Computed values

- chromium(III) oxide (Immm), UUD spin structure: PBEsol+U largest spin moment on one atom 2.461 μB, energy relative to the parallel start -13.72 meV per Cr atom; vs measured: Cr2O3 (corundum, R-3c): ordered moment = 2.76 μB (for Cr, extrapolated to 0 K)
- VTe2 (P-6m2): r²SCAN+rVV10 largest spin moment on one atom 1.233 μB
- Ga₅RuU (P4/mmm): DFT-LDA largest spin moment on one atom 1.398 μB
- B₂NiO₆Si (R3̄): AM05 largest spin moment on one atom 1.587 μB
- GdAgOSe (P4/nmm), +1.5% biaxial strain in the (001) plane: DFT (PBEsol) largest spin moment on one atom 6.770 μB, energy relative to the unstrained cell 3.790 meV/atom, mean in-plane stress, positive in tension 2.282 GPa
- cesium manganese tribromide (P6₃/mmc), under biaxial strain of +1% in the (0001) plane: HSE06 hybrid DFT (remark: not the ground state) largest spin moment on one atom 4.619 μB; vs measured: unstrained CsMnBr3 (CsNiCl3 type, P63/mmc): ordered moment = 3.5 μB (for Mn, 4.5 K)
- LaNi₂S₄ (I4₁/a), ferromagnetic (110) planes stacked antiferromagnetically: DFT (PBEsol) (remark: doubtful) largest spin moment on one atom 0.280 μB
- CoF₆Pt (R3̄): B3LYP largest spin moment on one atom 2.736 μB
- copper fluorosilicate (P3̄1c): DFT (PBEsol) largest spin moment on one atom 0.781 μB
- Sr3NiO4 (R-3c), on the lattice of Ba3NiO4: HSE06 hybrid DFT largest spin moment on one atom 1.513 μB
- FeINaO₆ (P312), P = 5 GPa: HSE06 hybrid DFT largest spin moment on one atom 1.938 μB, median energy of the optical transitions 8.200 eV
- Cl₅MnMo (C2/c): DFT (PBEsol) largest spin moment on one atom 4.082 μB
- Co₃Pd (P6₃/mmc), parallel spin alignment: HSE06 hybrid DFT largest spin moment on one atom 2.193 μB
- V2S3Se (P3m1): HSE06+D3(BJ) largest spin moment on one atom 1.162 μB
- Cl₆K₂NaSm (Fm3̄m): PBEsol+SOC largest spin moment on one atom 4.970 μB, largest orbital moment on one atom, in size 2.430 μB
- Sn₄Te₁₀V (P3̄m1), [112̄0] axis strained by -3%, remaining dimensions unchanged: HISS largest spin moment on one atom 2.235 μB
- AgTi (Pm3̄m), cell parameters taken from TiRu: r2SCAN meta-GGA largest spin moment on one atom 0.815 μB
- Cl₆FeMg (R3̄), ferromagnetic (101̄1) planes stacked antiferromagnetically: HSE06 hybrid DFT largest spin moment on one atom 2.278 μB
- FeNi₂O₆Rh (R3), R3 ordering, 75% unlike pairs: HSE06 hybrid DFT (remark: doubtful: the run may have ended in a false, metastable or unconverged electronic or spin state) largest spin moment on one atom 3.995 μB
- iron thioindate (I4̄): r2SCAN meta-GGA largest spin moment on one atom 3.355 μB
- BiTl2FeO6 (R3): PBEsol+SOC (remark: not the ground state) largest spin moment on one atom 3.896 μB, largest orbital moment on one atom, in size 0.027 μB
- FeMoO₆Te (P2₁2₁2): r²SCANh (remark: not the ground state) largest spin moment on one atom 3.687 μB
- Na2AlFeO4 (P2/m): mTASK largest spin moment on one atom 4.271 μB
- Cs2NpCl6 (Fm-3m): PBEsol+U largest spin moment on one atom 3.316 μB
- AlCr (Fd3̄m): HSE06 hybrid DFT largest spin moment on one atom 3.587 μB
- molybdenum dioxide (Fm3̄m): OFR2 largest spin moment on one atom 1.786 μB
- Ni₂Np (R3̄m), [0001] axis strained by +1.5%, remaining dimensions unchanged: r2SCAN meta-GGA (remark: doubtful: the result may have an error that comes from the set-up or the analysis) largest spin moment on one atom 3.349 μB
- cesium vanadium trichloride (P6₃/mmc): DFT-LDA largest spin moment on one atom 1.967 μB; vs measured: ordered moment = 1.97 μB (for V, neutron diffraction)
- Al₃MnNi₂Y₃ (P6̄2m), UUD spin structure: DFT (PBEsol) largest spin moment on one atom 2.564 μB, density of states within about 0.4 eV of the Fermi level 0.784 states/eV per atom, spin polarisation near the Fermi level -1.77 %
- Ba₄O₁₂Ru₂TaZr (R3̄m): DFT (PBEsol) largest spin moment on one atom 0.872 μB
- MnTiF6 (Fm-3m), -1.5% biaxial strain in the (111) plane: TASK largest spin moment on one atom 4.683 μB
- AuCsMnTe₂ (Cmme), UUD spin structure: DFT (PBEsol) largest spin moment on one atom 4.100 μB, energy relative to the parallel start -180.0 meV per Mn atom